First-principles data

- WMoCSi (P3m1): PBE+SOC volume per atom 12.6 Å^3/atom
- half-Heusler LiAlSi: AM05 volume per atom 17.3 Å^3/atom; vs experimental value: volume = 17.38 Å³/atom (diffraction)
- rock-salt titanium carbide, +1.6% biaxial strain in the (001) plane: DFT (r2SCAN) volume per atom 10.4 Å^3/atom; vs experimental value: unstrained TiC (Fm-3m): volume = 10.13 Å³/atom (diffraction)
- Föppl-structure lithium peroxide, -1.5% biaxial strain in the (11-20) plane: PET-OMat-S (machine-learned potential) volume per atom 8.1 Å^3/atom; vs experimental value: unstrained LiO (P63/mmc): volume = 8.47 Å³/atom (diffraction)
- B1 sodium bromide: DFT-PBE volume per atom 27.4 Å^3/atom; vs experimental value: volume = 26.64 Å³/atom (diffraction)
- AuAg2Cd (P-3m1): PET-MAD-S 1.6 (machine-learned potential) volume per atom 18.2 Å^3/atom
- AlB2-type yttrium diboride (P6/mmm, No. 191), -3.6% biaxial strain in the (0001) plane: WC volume per atom 11.2 Å^3/atom; vs experimental value: unstrained YB2 (P6/mmm): volume = 11.98 Å³/atom (diffraction)
- zinc-blende gallium arsenide: SCAN volume per atom 22.8 Å^3/atom; vs experimental value: volume = 22.59 Å³/atom (diffraction)
- Rb4IF3 (Pm-3m): DFT-PBEsol volume per atom 32.5 Å^3/atom
- sodium yttrium sulfide (NaYS2) (R-3m, No. 166): WC volume per atom 22.3 Å^3/atom; vs experimental value: volume = 22.49 Å³/atom (302 K, diffraction)
- rock-salt niobium carbide, at 6 GPa: PET-MAD-S 1.6 (machine-learned potential) volume per atom 11.1 Å^3/atom; vs experimental value: NbC (Fm-3m) at ambient pressure: volume = 11.16 Å³/atom (diffraction)
- hexagonal Na3P (P63/mmc), -2% biaxial strain in the (0001) plane: DFT-PBEsol volume per atom 22.1 Å^3/atom; vs experimental value: unstrained Na3P (P63/mmc): volume = 23.32 Å³/atom (165 K, diffraction)
- VTaC2 (P-6m2, No. 187): MACE-MPA-0 (machine-learned potential) volume per atom 12.1 Å^3/atom
- monteponite (cadmium oxide), -1.5% biaxial strain in the (111) plane: PBE+D3(BJ) volume per atom 13.2 Å^3/atom; vs experimental value: unstrained CdO (Fm-3m): volume = 12.94 Å³/atom (diffraction)
- rhombohedral yttrium oxyfluoride (R-3m, No. 166), at 10 GPa: DFT (r2SCAN) volume per atom 12.4 Å^3/atom; vs experimental value: YOF (R-3m) at ambient pressure: volume = 13.10 Å³/atom (diffraction)
- NaInO2 (R-3m), +1% uniaxial strain along [0001]: DFT (LDA) volume per atom 12.0 Å^3/atom